1. Co$_{4}$Fe (space group Immm, No. 71), (001) facet, 12.6 Å thick layer: PBE DOS within ~0.2 eV of E$_{F}$ 1.048 states/eV per atom, spin polarization near the Fermi level -71.46 %, largest on-site spin moment 2.627 Bohr magnetons
2. CuSnO$_{2}$ (space group P4mm, No. 99), sheet, 1 monolayer: PBEsol (remark: doubtful: it includes the strain energy of another functional's geometry) energy of cleavage 0.08 J/m^2
3. CuCo (space group C2/m, No. 12), (100) facet, 20.6 Å thick layer: PBE magnetic moment 0.82 μB/atom
4. Sc2InN3 (space group P-3m1): revPBE calculated largest gap near E$_{F}$ 1.087 eV, calculated energy of the lowest unoccupied state relative to the highest occupied state 1.087 eV
5. FeAl (space group Pm-3m), (110) surface, 10.1 Å film: PW91 magnetic moment 0.59 μB/atom
6. InBi$_{2}$SbTe$_{6}$ (space group Pm, No. 6), sheet, layer count 2: PBE+D3 (remark: doubtful: the gap is so narrow that the bands may be crossed or inverted) calculated direct band gap 0.534 eV
7. Ga3Al2Sb5 (space group I-4m2): PBE cell volume per atom 30.1 Å^3/atom
8. WMo (space group Imma): PBE DOS within ~0.2 eV of E$_{F}$ 0.514 states/eV per atom, average Fermi velocity 7.568 10⁵ m/s
9. ZrHfN$_{2}$Cl$_{2}$ (space group R3m, No. 160), sheet, layer count 3: PBE+D3(BJ) avg. NN distance r$_{NN}$ 2.325 Å, thickness excluding van der Waals radii 24.60 Å, average layer spacing d$_{avg}$ 9.187 Å
10. InGdN$_{2}$ (space group R$\bar{3}$m, No. 166), (11$\bar{2}$0) facet, 3.5 Å thick layer: HSE06+D3(BJ) EA 2.99 eV
11. α-VSr$_{2}$O$_{4}$ (space group I4/mmm, No. 139), (001) facet, 6.4 Å thick layer: PBE electron work function 1.84 eV
12. Fe3CoB2 (space group Fmm2), (110) surface, 7.2 Å film: PBE magnetic moment 1.23 μB/atom
13. beta-Ag2Te (space group P21/c), (001) surface, 11.6 Å film: PET-OMat-S (machine-learned potential) surface energy γ 0.29 J/m^2
14. ReMoNbS$_{6}$ (space group Cm, No. 8), sheet, layer count 3: r2SCAN+D3(BJ)-ATM (remark: doubtful) ionization potential (IP) 5.39 eV
15. WK$_{2}$Br$_{3}$Cl$_{3}$ (space group Fmm2, No. 42): r2SCAN (remark: doubtful) DOS within ~0.4 eV of E$_{F}$ 0.744 states/eV per atom
16. AlCoW (space group P3$_{1}$12, No. 151): PBE DOS within ~0.2 eV of E$_{F}$ 0.696 states/eV per atom
17. BaSrTiNbO6 (space group F-43m): PBEsol cell volume per atom 12.7 Å^3/atom
18. Ge3 S1 Se1 Te1 (space group P3m1, no. 156), In substitutional on Ge (InGe) (next to 3 S and 3 Se), 1-in-12 replacement: PBEsol lattice parameter a 3.953 Å, lattice parameter c 10.02 Å, doped-site bond distance d$_{avg}$, averaged over the 6 nearest neighbours 2.848 Å, relative change in volume per atom 0.846 %
19. AlInSc$_{3}$N$_{5}$ (space group Cm, No. 8): PBEsol hole effective mass (harmonic mean over directions) 0.502 m_0, G$_{H}$ 141.1 GPa, polycrystalline Young's modulus (Hill) 346.5 GPa, polycrystalline Poisson's ratio ν (Hill average) 0.228, longitudinal sound velocity v$_{l}$ (polycrystalline) 8.716 km/s
20. SrCaSi4 (space group P2/c): r2SCAN (remark: doubtful) DOS within ~0.4 eV of E$_{F}$ 0.263 states/eV per atom
21. In2GaAlAs4 (space group R3m), Cd substituting for Ga, 1 in 4: LDA (remark: doubtful: it includes the strain energy of another functional's geometry) substitution energy E$_{sub}$ 0.91 eV
22. ZnMgO$_{2}$ (space group R$\bar{3}$m, No. 166), neutral Mg vacancy defect, +2.4% biaxial strain in the (0001) plane (cubic {111}), 28-atom supercell, referenced to the pure elements: PBEsol formation energy 7.24 eV
23. 2H-MoTe$_{2}$ (space group P6$_{3}$/mmc, No. 194), sheet, 1 monolayer: rev-vdW-DF2 calculated direct band gap 1.108 eV [experiment: MoTe2 (P63/mmc): smallest direct gap 1.06 eV (roughly, as the A exciton's energy, at an unstated temperature, by spectroscopic ellipsometry, on exfoliated multilayer flakes)]
24. AgCuPdSn (space group Pmn21), (100) surface, 9.0 Å film: PBE (remark: doubtful: it includes the strain energy of another functional's geometry) surface energy γ 0.69 J/m^2